Simulation summary

We ran vdW-DF-cx on C14 YOs2 in P63/mmc and found that its spin contribution to the Os magnetic moment is 0.00 μB.
We ran LAK on mullite-type Ga$_{4}$Bi$_{2}$O$_{9}$ and found that its computed min. direct gap is 3.43 eV. Experimentally, it has a band gap of 2.75 eV (powder).
When rock-salt CaSe is calculated with SCAN, the cell length a is 5.922 Å. In experiments on it, a = 5.932 Å (powder, X-ray diffraction).
We ran revPBE on NdB$_{4}$ in P4/mbm and found that its E$_{form}$ is -0.55 eV per atom. Experiment gives it a formation enthalpy of -0.552 eV per atom (give or take 0.016, at 298 K).
When MgCr2O4 in Cmcm is calculated with RPBE, the E$_{form}$ is -1.98 eV per atom. In experiments on MgCr2O4 (Fd-3m), the formation enthalpy is -418.54 kcal/mol (298 K).
We ran PBE on Sr$_{2}$V$_{3}$O$_{18}$Se$_{5}$ in Pnma and found that its spin contribution to the V magnetic moment is 0.66 μB.
We ran RPBE on gamma AlTi and found that its cell length a is 2.846 Å and its c-axis lattice parameter is 4.104 Å. Measurements on AlTi (tetragonal P4/mmm) find a = 2.826, c = 4.074 Å (phase in multiphase Dy-doped Ti-Al alloy, XRD Rietveld refinement).
We ran HSE06+D3 on inverse spinel NiFe2O4 in Imma (remark: D3 may have made this false; in the model cell's axes, which needn't be the real crystal's) and found that its elastic constant C$_{11}$ is 337 GPa, its elastic constant C$_{12}$ is 140 GPa, its elastic constant C$_{13}$ is 163 GPa, its elastic constant C$_{33}$ is 289 GPa, its elastic constant C$_{44}$ is 88.8 GPa and its elastic constant C$_{66}$ is 63.3 GPa.
We ran B3LYP on Rb2CuVS4 in Fddd (on the r2SCAN+rVV10 structure) and found that its computed min. direct gap is 2.96 eV.
We ran PBE on aragonite-type SrCO$_{3}$ and found that its elastic constant C$_{33}$ is 95.5 GPa, its elastic constant C$_{44}$ is 32.7 GPa and its elastic constant C$_{66}$ is 22.9 GPa.
When MgSiO$_{3}$ ilmenite is calculated with vdW-DF3-opt2, the mean atomic volume is 8.9 A^3/atom. In experiments on it, the volume is 8.75 Å³/atom (diffraction).
When FeCaSi$_{2}$O$_{6}$ hedenbergite is calculated with PBE+D3, the elastic constant C$_{33}$ is 238 GPa, the elastic constant C$_{44}$ is 48.6 GPa and the elastic constant C$_{66}$ is 64.4 GPa.
When TaCl$_{4}$ in C2/m is calculated with PBE0, the mean atomic volume is 30.7 A^3/atom. When it is measured, the volume is 24.57 Å³/atom (diffraction).
We ran r²SCAN+D4 on HgTlCl$_{3}$ in Pnma and found that its mean atomic volume is 28.0 A^3/atom.
When Pb2Nb2O3(SeO3)4 in C2/c (on the r2SCAN structure) is calculated with G0W0 from r²SCAN, the computed energy band gap is 4.62 eV. In experiments on Pb2Nb2O3(SeO3)4 (monoclinic), the band gap is 3.15 eV.
When Pb$_{5}$S$_{2}$I$_{6}$ in C2/m is calculated with LAK, the cell length a is 15.063 Å, the length of lattice vector b is 4.592 Å, the c-axis lattice parameter is 15.139 Å and the unit cell parameter beta is 98.67 degrees. In experiments on it, a = 14.338, b = 4.437, c = 14.552 Å (single crystal, single-crystal X-ray diffraction, on the paper's own axes).
When tetragonal CsAuCl3 perovskite in I4/mmm is calculated with LAK, the cell length a is 7.527 Å and the c-axis lattice parameter is 10.987 Å. Experiment gives it a = 7.49, c = 10.87 Å (tetragonal perovskite superlattice).
We ran PBEsol on Fe7C3 in Pnma and found that its orientation-averaged shear modulus G is 107 GPa, its polycrystalline Young's modulus E is 283 GPa, its orientation-averaged Poisson's ratio is 0.324, its elastic constant C$_{11}$ is 387 GPa, its elastic constant C$_{12}$ is 183 GPa and its elastic constant C$_{13}$ is 194 GPa.
When ZrB12 in Fm-3m is calculated with PBE+D3, the orientation-averaged shear modulus G is 214 GPa, the polycrystalline Young's modulus E is 496 GPa, the orientation-averaged Poisson's ratio is 0.159, the elastic constant C$_{11}$ is 450 GPa, the elastic constant C$_{12}$ is 138 GPa and the elastic constant C$_{13}$ is 138 GPa. As measured, ZrB12 (Fm-3m) has a C11 of 443 GPa (low-temperature measurement) and a C12 of 129 GPa (low-temperature measurement).
We ran DD-r²SCANH on Na$_{6}$Si$_{3}$OS$_{8}$ in P2$_{1}$/c (based on the r2SCAN crystal structure) and found that its computed energy band gap is 5.89 eV. Experiment gives Na6Si3OS8 (monoclinic) a band gap of 3.57 eV.
When PbFCl-type SrClF is calculated with r²SCANh, the compression modulus is 55 GPa. Measurements on SrClF (P4/nmm) find a bulk modulus of 61 GPa.
When AuTeI in P2$_{1}$/c (lattice parameters and atomic positions from r2SCAN+rVV10) is calculated with DD-RSH-CAM with spin-orbit coupling, the computed energy band gap is 1.17 eV. Experimentally, AuTeI (P21/c) has an optical gap of 0.9 eV (approximate value, spectral reflectance).
When 3R-CrCuO$_{2}$ is calculated with revPBE (remark: in its own antiferromagnetic order), the magnetic moment per atom is 0.00 μB per atom.
When xenotime TmPO$_{4}$ is calculated with BLYP (remark: without LO-TO splitting), the highest Γ-point phonon frequency is 996 cm^-1. In the lab, TmPO4 (I41/amd) shows a highest zone-centre phonon of 1061 cm⁻¹ (295 K, micro-Raman).